Simulation summary

W2MoAu2Si5 [P4/nmm] | r²SCAN | theoretical density: 11.23 g/cc | energy relative to the most stable decomposition products: 52 meV/atom | cohesive energy (E_coh): 5.41 eV atom⁻¹ | electronic density of states at the Fermi level N(EF): 0.19 per eV per atom
α-VTeO4 [P21/c] | r²SCAN+D4 | theoretical density: 5.12 g/cc | energy relative to the most stable decomposition products: 10 meV/atom
V₄Cu₂O₉ [C2/c, no. 15] | r²SCAN+U | heat of formation: -2.04 eV atom⁻¹
FeO₂ [P4₂/mnm, no. 136] | r²SCAN | V/N: 9.8 Å³ per atom [experiment: FeO2 (P1): volume 14.21 Å³/atom (diffraction)]